First-principles data

Q: What does WC give for InRhF₆ in R-3, #148?
A: The formation enthalpy is -1.94 eV per atom.

Q: What does RPA@r2SCAN give for TeSe₂ in C2, #5?
A: The formation enthalpy is -0.01 eV per atom.

Task: estimate the r2SCAN+D3(BJ) result for SnInBiSe in P3m1, #156 (remark: doubtful: the gap is so narrow that the bands may be inverted).
Answer: reciprocal of the direction-averaged inverse hole effective mass 0.152 m₀

Q: What does HSE12+SOC give for CaMgScWO₆ in Cm, #8?
A: The calculated energy band gap is 0.00 eV.

Task: estimate the N12-SX result for InAlS3 in R32.
Answer: calculated energy band gap 2.64 eV

Task: estimate the PBEsol+DMFT result for TaNbW2C2 in Pm.
Answer: calculated energy band gap 0.00 eV

Q: What does r²SCAN give for Cd₃ZnSeTe₃ in Pmm2, #25?
A: The lowest zone-centre optic mode frequency (negative when imaginary) is 35.83 cm^-1, the average κL at room temperature is 4.637 W/mK and the κl,avg (300 K, no isotope scattering) is 4.704 W/mK.

Task: estimate the r²SCAN result for InNbF₆ in Fm-3m, #225 (remark: doubtful).
Answer: me* 7.47 m₀

Task: estimate the GGA-PBEsol result for B4P2AsSb in Amm2.
Answer: reciprocal of the direction-averaged inverse hole effective mass 0.253 m₀, Voigt–Reuss–Hill shear modulus 124.0 GPa, E_VRH 288.0 GPa, Hill-averaged Poisson ratio 0.161 and Vickers hardness predicted by an empirical model 18.73 GPa

Task: estimate the RPA@r2SCAN result for V₂AuCu in P4mm, #99.
Answer: formation enthalpy 0.00 eV per atom

Q: What does r2SCAN+rVV10 give for Pd₂SiGeS₈ in P-1, #2?
A: The calculated energy band gap is 0.68 eV.

Task: estimate the GGA-PBEsol result for aluminium nitride (AlN).
Answer: Debye temperature from elastic wave velocities 915.8 K
As measured, AlN (P63mc) has a Debye temperature of 950 K (hexagonal, from elastic constants, from polycrystalline elastic constants).

Q: What does OFR2 give for Sc₆SnSi₂Te₃ in C2/m, #12?
A: The DOS within ~0.4 eV of EF is 0.255 states/eV per atom.

Q: What does GGA-PBEsol give for VW₂ in C2/m, #12?
A: The formation enthalpy is -0.10 eV per atom.

Q: What does GGA-PBEsol give for quaternary Heusler MnCoNiSn ((001) biaxial strain, ε = +0.5%)?
A: The total magnetic moment per atom is 1.19 μB/atom.
Experimentally, unstrained MnCoNiSn (F-43m) has a saturation moment per atom of 1.2 μB (5 K, magnetisation isotherm to 50 kOe).

Task: estimate the r²SCAN result for fluorite-type cobalt disilicide ((111) biaxial strain, ε = +1%).
Answer: DOS within ~0.2 eV of EF 0.329 states/eV per atom, average Fermi velocity 7.728 10⁵ m/s, free-carrier plasma energy averaged over all directions 6.495 eV, intraband plasma energy for polarisation parallel to the basal plane 6.478 eV, ħω_p,c 6.528 eV and (ρλ)_avg over directions 9.398 10⁻¹⁶ Ω m²
Measurements on unstrained CoSi2 (Fm-3m) find a plasma energy of 5.8 eV (optical).

Q: What does r²SCAN give for La2SbO2 in I4/mmm?
A: The atomic volume is 23.1 Å3/atom.

Task: estimate the r²SCAN result for La₄O₂Te₃S in Cm, #8 (remark: doubtful).
Answer: static relative permittivity 24.4

Task: estimate the GGA-PBEsol result for MoSi₃C₄ in Cm, #8.
Answer: formation enthalpy 0.14 eV per atom

Task: estimate the SCAN+rVV10 result for Au₂In₂BiSb in P-4m2, #115 ((001) biaxial strain, ε = +3%) (remark: doubtful).
Answer: strain energy per atom 13.49 meV/atom

Task: estimate the r²SCAN result for Ag3Sc2InSe6 in C2/m.
Answer: formation enthalpy -0.95 eV per atom

Q: What does GGA-PBEsol give for CaLaTeSe in R3m, #160?
A: The formation enthalpy is -1.79 eV per atom.

Q: What does r²SCAN give for Cu₂SbTe in P-6m2, #187?
A: The a-axis length is 4.179 Å, the unit-cell parameter c is 5.277 Å, the ρ is 7.834 g/cm^3 and the avg. NN distance rNN is 2.651 Å.

Q: What does GGA-PBEsol give for Pt₂ZnGa₂ in P-3m1, #164 (remark: without LO-TO splitting)?
A: The maximum zone-center phonon frequency (no LO-TO splitting) is 223 cm^-1.

Q: What does HISS give for Nb₂RuCu in P4/mmm, #123?
A: The Debye temperature from elastic wave velocities is 337.4 K.

Task: estimate the Stillinger-Weber (force field) result for Cd3ZnSe2Te2 in Amm2.
Answer: lowest zone-centre optic mode frequency (negative when imaginary) 60.16 cm^-1

Task: estimate the GGA-PBEsol result for Hf₂V₂CN₂ in Imm2, #44.
Answer: Debye temperature from elastic wave velocities 523.7 K

Task: estimate the LDA result for MgPbCdSnTe₄ in P2/m, #10.
Answer: calculated energy band gap 0.00 eV

Q: What does r²SCAN give for BaBe2As2 in I4/mmm?
A: The me* is 0.50 m₀.

Q: What does GGA-PBEsol give for Sr₄SbPBr₂ in I-4m2, #119 (2 GPa)?
A: The calculated lowest direct band-gap energy E_dir is 0.806 eV.

Q: What does MACE-MPA-0 (machine-learned potential) give for Sn₂Se in P6₃/mmc, #194?
A: The atomic volume is 27.1 Å3/atom.

Task: estimate the MS0 result for SrPb2Te3 in P-3m1.
Answer: reciprocal of the direction-averaged inverse hole effective mass 0.249 m₀